Computed values

cubic BaTiO₃ (Pm3̄m), +2% equibiaxial strain in (001)
functional: PET-OMAD-S (machine-learned potential)
volume: 12.9 Å³ per atom
observed: unstrained BaTiO3 (Pm-3m): volume = 12.86 Å³/atom (diffraction)

WS₂ (P6₃/mmc), +1% equibiaxial strain in (0001)
functional: GFN1-xTB (tight binding)
energy relative to the unstrained cell: 2.480 meV/atom
mean in-plane stress, positive in tension: 2.295 GPa

ordered Ba₀.₅Sr₀.₅ZrO₃ (P4/mmm), uniaxial strain ∥ [100]: -0.8%
functional: DFT (PBEsol)
lattice constant c: 8.327 Å
density: 5.845 g/cm³
mean distance to the nearest neighbour: 2.238 Å
shortest distance from O to its first shell of neighbours: 2.055 Å
longest distance from O to its first shell of neighbours: 2.108 Å
mean transverse strain: 0.157 %

MnVAs₂Br₂ (Pm)
functional: SevenNet-0 (machine-learned potential)
remark: doubtful: it relaxed to a cell whose proportions differ from the given one's by over 8%
formation energy: -0.29 eV per atom

monoclinic InGaO₃ (C2/m), +0.8% equibiaxial strain in (001)
functional: DFT (PBEsol)
mean electron effective mass: 0.20 electron masses

rock-salt TiC (Fm3̄m), under 2.5 GPa
functional: DFT (PBEsol)
lattice constant a: 4.280 Å
density: 5.074 g/cm³
mean distance to the nearest neighbour: 2.140 Å
shortest distance from C to its first shell of neighbours: 2.140 Å
longest distance from C to its first shell of neighbours: 2.140 Å
change in volume: -0.910 %
observed: TiC (Fm-3m) at ambient pressure: a = 4.318 Å (298 K), density = 4.99 g/cm³

La₂Y₂Si₃ (P6̄m2)
functional: DFT (r2SCAN)
volume: 31.7 Å³ per atom

γ-Ag₃SI
functional: DFT (r2SCAN)
hole mass (harmonic mean over directions): 1.187 m_e